We ran r²SCAN on a neutral nitrogen vacancy in In2CN (space group R-3m) (calculated in a cell of 28 atoms) and found that its density of states within about 0.4 eV of the Fermi level is 0.320 states/eV per atom.
We ran GGA-PBEsol on a neutral aluminum-on-silver antisite in AgAl (space group P-6m2) (calculated in a cell of 36 atoms) and found that its density of states within about 0.4 eV of the Fermi level is 0.305 states/eV per atom.
We ran r²SCAN on CaMnSi (space group P4/nmm) and found that its density of states within about 0.4 eV of the Fermi level is 0.663 states/eV per atom, its spin polarisation near the Fermi level is -27.84 % and its largest spin moment on one atom is 2.623 μB. When it is measured, the ordered moment is 2.84 μB (powder, for Mn, neutron diffraction).
When a neutral tantalum-on-aluminum antisite (next to 8 Al, 2 Nb and 2 Ta) in TaNbAl6 (space group C2/m) (calculated in a cell of 24 atoms) is calculated with GGA-PBEsol, the density of states within about 0.4 eV of the Fermi level is 0.293 states/eV per atom.
We ran GGA-PBE on a neutral aluminum vacancy (site 1 of 6) in Al6N5P (space group P3m1) (calculated in a cell of 36 atoms) (remark: doubtful) and found that its density of states within about 0.4 eV of the Fermi level is 0.160 states/eV per atom.
We ran AM05 on TiNbSi4 (space group F222) and found that its density of states within about 0.4 eV of the Fermi level is 0.271 states/eV per atom.
When hexagonal vanadium disilicide is calculated with LDA, the density of states within about 0.4 eV of the Fermi level is 0.464 states/eV per atom.
We ran optB86b-vdW on Sr3ZrNb2O9 (space group P-3m1) and found that its density of states within about 0.4 eV of the Fermi level is 0.232 states/eV per atom.